Calculated properties

Formula & Symmetry & System & Theory & Remark & Result & measured \\
\hline
monoclinic SrHfP$_2$O$_8$ & C2/m, #12 & - & PBEsol & doubtful & orientationally averaged effective hole mass (harmonic average) 5.013 m_e & - \\
HfAl2 & P6/mmm & - & BLYP & - & enthalpy of formation -0.34 eV/atom & - \\
PdNi2InSb & P3m1 & at 10 GPa & MACE-MPA-0 (machine-learned potential) & - & volume 15.6 Å3/atom & - \\
tetragonal ZrNi$_2$P$_2$ & I4/mmm, #139 & -1% biaxial strain in the (100) plane & PBEsol & - & wavenumber of the lowest-lying optical phonon at the Brillouin zone centre (negative if imaginary) 159.8 cm⁻¹ & - \\
VFe3 & Pm-3m & +1% uniaxial strain along [111] & CHGNet 0.3.0 (machine-learned potential) & - & volume 11.2 Å3/atom & - \\
orthorhombic Be$_3$SO$_2$ & Cmc2$_1$, #36 & - & rVV10 & - & shear modulus (VRH average) 102.8 GPa; Hill-averaged Young's modulus 252.3 GPa; Γ-point frequency of the computational cell's topmost phonon branch 734.5 cm⁻¹; energy of mixing ΔE$_{mix}$ (reference states: BeO and BeS, both in space group P63mc) 200.5 meV atom⁻¹; Poisson's ratio (Hill) 0.227; longitudinal sound velocity v$_l$ (polycrystalline) 10.32 km s⁻¹ & - \\
tetragonal BaAl$_3$Si & I4mm, #107 & on the lattice of BaGa3Si & PBEsol & - & phonon resistivity ρ$_{ph}$ perpendicular to c at T = 300 K 13.38 μΩ cm; c-axis electron-phonon resistivity at 300 K 49.02 μΩ cm; electron-phonon coupling strength λ 0.294; 300 K electron mean free path 11.67 nm & - \\
LaCu4In & F-43m & +2% biaxial strain in the (001) plane & PBEsol & - & wavenumber of the lowest-lying optical phonon at the Brillouin zone centre (negative if imaginary) 97.22 cm⁻¹ & - \\
hexagonal SrHOI & P6$_3$mc, #186 & -3% biaxial strain in the (0001) plane & r²SCAN & - & static k value 6.7 & - \\
chalcopyrite-type BeSiP$_2$ & - & - & r²SCAN+D3(BJ) & doubtful: it includes the strain energy of another functional's geometry & enthalpy of formation -0.45 eV/atom & - \\
cubic TaIrSi & F-43m, #216 & - & HSE06 & - & calculated smallest valence-to-conduction band gap at the same k-point 1.952 eV & - \\
monoclinic CuNbO$_3$ & C2/m, #12 & -1% biaxial strain in the (001) plane & r²SCANh & - & volume 13.5 Å3/atom & unstrained CuNbO3 (C2/m): volume = 13.54 Å³/atom (diffraction) \\